First-principles data

| Compound | Space group | System | experimental value | Functional | Remark | Result |
|---|---|---|---|---|---|---|
| Mn1 Pd9 V2 | P4/mmm, no. 123 | - | - | PET-OMat-S (machine-learned potential) | - | lowest optical phonon at the zone centre (negative if imaginary) 75.72 cm⁻¹ |
| As4 Ca1 Zn5 | P-3m1, no. 164 | - | - | DFT-PBEsol | - | formation energy -0.33 eV per atom |
| Cd1 La1 Pb1 | P63mc, no. 186 | - | - | AM05 | without LO-TO splitting | highest zone-center phonon 141 cm⁻¹ |
| Sr2Nb2O7 (strontium pyroniobate) | Cmc21, no. 36 | -2% uniaxial strain parallel to [100] | - | DFT (r2SCAN) | - | electron effective mass 1.22 electron masses |
| K2NiF4-type Ba2ZrO4 | - | - | - | DFT-PBEsol | - | formation energy -3.19 eV per atom |
| O9 Sr3 Ta2 Ti1 | P-3m1, no. 164 | - | - | DFT (r2SCAN) | - | density of states within about 0.4 eV of the Fermi level 0.230 states/eV per atom; shear modulus (Hill average) 100.4 GPa; Young's modulus (Hill average) 255.7 GPa; elastic constant C11 314.7 GPa; elastic constant C12 115.4 GPa; elastic constant C13 133.9 GPa |
| delafossite copper aluminum oxide | R-3m, no. 166 | -2% uniaxial strain parallel to [0001] | unstrained CuAlO2 (R-3m): volume 10.04 Å³/atom (diffraction) | PET-MAD-S 1.6 (machine-learned potential) | - | volume 9.8 Å³ per atom |
| As1 Hf1 Sb1 Ti1 | P3m1, no. 156 | P3m1-ordered, unlike-pair fraction 38% | - | hybrid DFT (HSE06) | - | density of states within about 0.4 eV of the Fermi level 0.351 states/eV per atom |
| Al1 Ni4 | I4/m, no. 87 | - | - | hybrid DFT (HSE06) | - | density of states within about 0.2 eV of the Fermi level 0.490 states/eV per atom |
| Mo3 S5 Se1 | P3m1, no. 156 | - | - | GFN1-xTB (tight binding) | doubtful: it relaxed to a cell whose proportions differ from the given one's by over 8% | lowest optical phonon at the zone centre (negative if imaginary) 20.51 cm⁻¹ |
| Co2 Fe4 Ni1 Pd1 | P4mm, no. 99 | - | - | DFT-PBEsol | - | density of states within about 0.2 eV of the Fermi level 0.950 states/eV per atom; spin polarisation near the Fermi level -68.32 %; largest spin moment on one atom 2.826 μB |
| SrPb2SnTe3S | Pm | - | - | hybrid DFT (HSE06) | - | volume 33.5 Å³ per atom |
| CoPd5 | Cmmm | at 7.5 GPa | - | MEAM (force field) | - | volume 13.6 Å³ per atom |
| Ag3 Hf1 Na1 Te4 | P-43m, no. 215 | - | - | M06-SX | - | calculated band gap 2.46 eV |
| Zr2AuIn3 | R-3m | - | - | vdW-DF-cx | - | density of states within about 0.2 eV of the Fermi level 0.615 states/eV per atom |
| Al1 Cu4 Ti5 | P4/mmm, no. 123 | - | - | MACE-MPA-0 (machine-learned potential) | - | formation energy -0.13 eV per atom |
| Ag1 Ga1 S3 Zn1 | Cm, no. 8 | (001) in-plane biaxial strain of +1% | - | DFT (r2SCAN) | doubtful | hole mass (harmonic mean over directions) 1.199 m_e |
| Au1 Co2 Sn4 | R-3m, no. 166 | at a pressure of 2.5 GPa | - | DFT-PBEsol | - | density of states within about 0.2 eV of the Fermi level 0.489 states/eV per atom |
| AgGaS2 (silver gallium sulfide) | P3m1, no. 156 | +1.5% uniaxial strain parallel to [11-20] | - | DFT (r2SCAN) | - | energy relative to the unstrained cell 0.737 meV/atom; uniaxial stress, positive in tension 0.838 GPa |
| Co3 Fe2 Ga1 | P-3m1, no. 164 | - | - | DFT-PBEsol | - | volume 11.1 Å³ per atom |
| La5As4Sb | I4/mmm | - | - | PET-OMat-S (machine-learned potential) | - | bulk modulus 61 GPa |
| Pb6 S1 Se4 Te1 | P3m1, no. 156 | - | - | PET-OMat-S (machine-learned potential) | - | volume 30.4 Å³ per atom |
| Ag1 Cu3 Pb2 Te6 | P1, no. 1 | +3% uniaxial strain parallel to [001] | - | DFT (r2SCAN) | - | density of states within about 0.4 eV of the Fermi level 0.523 states/eV per atom; energy relative to the unstrained cell 3.442 meV/atom; uniaxial stress, positive in tension 1.121 GPa |
| C6 F6 | P21/c, no. 14 | - | C6 F6 (I41/a): volume 12.62 Å³/atom (125 K, diffraction) | rVV10 | - | volume 11.7 Å³ per atom |
| Au1 Ni1 | Pm-3m, no. 221 | - | - | r2SCAN+SOC | - | density of states within about 0.2 eV of the Fermi level 1.206 states/eV per atom |
| Au3 Sc5 | P4/mmm, no. 123 | - | - | DFT (r2SCAN) | - | volume 21.1 Å³ per atom |
| MoAs2 | Cmc21 | - | MoAs2 (C2): volume 16.77 Å³/atom (diffraction) | DFT-PBEsol | - | volume 16.7 Å³ per atom |
| Cu2 Hg1 Se4 Sn1 | I-4, no. 82 | - | - | PBEsol+D3(BJ) | - | lowest optical phonon at the zone centre (negative if imaginary) 30.53 cm⁻¹ |
| Co4 Fe1 Pt1 | Pmm2, no. 25 | - | - | optB88-vdW | - | density of states within about 0.2 eV of the Fermi level 1.015 states/eV per atom; spin polarisation near the Fermi level -62.46 %; largest spin moment on one atom 2.600 μB |
| Ni1 Ru2 Sn1 | P4/mmm, no. 123 | - | - | DFT (LDA) | - | volume 13.8 Å³ per atom |
| Bi1 Ti2 V1 Zr4 | Amm2, no. 38 | - | - | hybrid DFT (HSE06) | - | density of states within about 0.2 eV of the Fermi level 0.707 states/eV per atom |
| Ag1 F6 Mn1 | R-3, no. 148 | - | - | DFT-PBEsol | - | volume 12.6 Å³ per atom |